Simulation summary

We ran PBE on W2MoSi6 in C2/m and found that its magnetic moment is 0.00 μB/atom.
When Ni3Ta2Si in P6_3/mmc, #194 is calculated with PBEsol, the atomic volume is 12.6 A^3/atom.
When Li4IrO4 in Pmmm is calculated with r2SCAN, the E_f is -1.56 eV atom⁻¹.
We ran PBEsol+DMFT at 1200 K with a fixed double counting on Co5H in I4/m, #87 (double counting: fixed, kelvin: 1200) and found that its magnetic-ion share of the DMFT DOS at the gap edge where that share is smaller (0 if gapless or if a wide band sets the gap) is 0.0 %.
We ran PBE on Fe4U3Ge4 in Immm, #71 and found that its mass density is 11.16 g/cm³, its E_hull (compound itself excluded from the hull) is 87 meV per atom, its cohesive energy is 5.11 eV atom⁻¹ and its electronic DOS g(EF) is 1.50 per eV per atom.
We ran r2SCAN on OsKO3 in P6_3/mmc, #194 and found that its E_f is -1.46 eV atom⁻¹.
When VBO3 (R-3c) is measured, the net moment is 0.362 μB/atom (from static magnetisation). When calcite-type vanadium(III) borate is calculated with r2SCAN+U+rVV10, the magnetic moment is 0.40 μB/atom.
When RuTlKF6 in I-4m2, #119 is calculated with r2SCAN, the maximum spin polarization of the current over all directions is 0.0 %, the maximal altermagnetic spin-splitting energy is 0.00 eV and the average altermagnetic spin splitting is 0.000 eV.
We ran r2SCAN on UGd2O3N2 in R-3m, #166 and found that its maximum local magnetic moment is 6.83 μ_B, its magnetization is 0.00 T and its energy of the lowest non-ferromagnetic order relative to the ferromagnetic state is -4 meV per magnetic atom.
We ran r2SCAN+rVV10 on Mn3TlO6 in C2/m, #12 and found that its mass density is 6.20 g/cm³, its E_hull (compound itself excluded from the hull) is 209 meV per atom and its cohesive energy is 4.70 eV atom⁻¹.
We ran PBE on Cr2La3N6 in I4/mmm, #139 and found that its maximum local magnetic moment is 0.75 μ_B, its magnetization is 0.00 T, its unsigned degree of spin polarisation at EF is 0.0 % and its energy of the lowest non-ferromagnetic order relative to the ferromagnetic state is -23 meV per magnetic atom.
We ran r2SCAN on RuNbTi2 in P4/nmm, #129 and found that its mass density is 7.58 g/cm³, its E_hull (compound itself excluded from the hull) is 47 meV per atom, its cohesive energy is 5.89 eV atom⁻¹ and its electronic DOS g(EF) is 1.01 per eV per atom.
When jadeite-type AlNaGe2O6 is calculated with r2SCAN, the mass density is 4.38 g/cm³, the E_hull (compound itself excluded from the hull) is -5 meV per atom and the cohesive energy is 5.20 eV atom⁻¹.
We ran r2SCAN on Zn3SeO6 in R3, #146 and found that its ε∞ (r2SCAN) is 4.54.
When Pd2OsZr6 in P-62m, #189 is calculated with PBEsol, the magnetic moment is 0.00 μB/atom.
We ran r2SCANh on cesium metatitanate in Cmcm, #63 and found that its calculated minimum direct band gap is 4.90 eV, its mass density is 4.30 g/cm³ and its E_hull (compound itself excluded from the hull) is 13 meV per atom.